Calculated properties

## Nb$_{2}$MoPd (P4/mmm)
revTPSS results
V/N: 16 Å³ per atom

## CdHfN2 (P3m1)
DFT (LDA) results
V/N: 13 Å³ per atom

## cubic BAs (F-43m), (110)-plane biaxial strain: +1%
DFT-PBEsol results
V/N: 14 Å³ per atom
experiment: unstrained BAs (F-43m): volume = 13.63 Å³/atom (diffraction)

## AlNi (R-3m)
CHGNet 0.3.0 (machine-learned potential) results
V/N: 13 Å³ per atom
experiment: AlNi (Pm-3m): volume = 11.96 Å³/atom (diffraction)

## SnGeHfO$_{6}$ (P312)
LAK results
V/N: 11 Å³ per atom

## KAgSe (P6$_{3}$/mmc)
hybrid DFT (HSE06) results
V/N: 28 Å³ per atom
experiment: KAgSe (P4/nmm): volume = 25.84 Å³/atom (diffraction)

## MgAu2SnSSe3 (Cm)
BEEF-vdW results
V/N: 28 Å³ per atom

## Ga5P2As3 (I-4m2)
DFT-PBEsol results
V/N: 22 Å³ per atom

## ordered Ga$_{0.75}$In$_{0.25}$As$_{0.25}$Sb$_{0.5}$P$_{0.25}$ (Pm)
PET-OMAD-S (machine-learned potential) results
V/N: 26 Å³ per atom

## ScZn$_{3}$InO$_{6}$ (R3m)
DFT (LDA) results
V/N: 12 Å³ per atom

## Zr6PtSb2 (P-62m), +1.2% biaxial strain in the (11-20) plane
SevenNet-l3i5 (machine-learned potential) results
V/N: 22 Å³ per atom

## ordered Cd$_{0.5}$Mg$_{0.5}$S$_{0.5}$Se$_{0.5}$ (Cm)
hybrid DFT (HSE06) results
V/N: 26 Å³ per atom